Simulation summary

r²SCAN gives Al2WMo (C2/m) (+1% biaxial strain in the (001) plane) a volume of 15.4 Å³/atom.
PBE predicts that trigonal barium zirconium ruthenium oxide (Ba3ZrRu2O9) (P-3m1) has a formation energy of -2.29 eV/atom.
LDA (VWN) gives a 2D sheet of vanadium disulfide a largest spin moment on one atom of 0.527 μB.
r²SCAN gives orthorhombic magnesium zinc sulfide (Mg3ZnS4) (Cmmm) a calculated smallest direct gap of 2.005 eV.
EAM (force field) predicts that monoclinic intermetallic Zr2Ti2CoPt (C2/m) (+2% equibiaxial strain in (100)) has a volume of 17.9 Å³/atom.
PBE+U gives hexagonal magnesium manganese ruthenium oxide (MgMnRu3O8) (P63mc) a largest spin moment on one atom of 4.520 μB.
HSE06@PBE predicts that orthorhombic GeSnO3 (Amm2) has a calculated band gap of 2.08 eV.
PBE predicts that SrCo2O3 (Cmmm) (+1.6% biaxial strain in the (010) plane) has a density of states within about 0.2 eV of the Fermi level of 0.872 states/eV per atom, a spin polarisation near the Fermi level of -71.28 %, a largest spin moment on one atom of 1.541 μB, an energy relative to the unstrained cell of 2.759 meV/atom and a mean in-plane stress, positive in tension of 2.363 GPa.
PBEsol gives cubic cadmium pyroantimonate (Fd-3m) an electron effective mass of 0.19 m_e.
PET-OMat-S (machine-learned potential) predicts that orthorhombic calcium cadmium zinc oxide (CaCdZn2O4) (Amm2) (remark: without LO-TO splitting) has a highest zone-center phonon of 544 cm-1.
PBE predicts that trigonal lanthanum lutetium oxide (P-3m1) has a calculated band gap of 3.27 eV. Measurements on LaLuO3 (Pnma) find an optical gap of 5.6 eV (at an unstated temperature, on a single crystal).
SevenNet-0 (machine-learned potential) gives V3Fe (Fm-3m) a volume of 12.4 Å³/atom.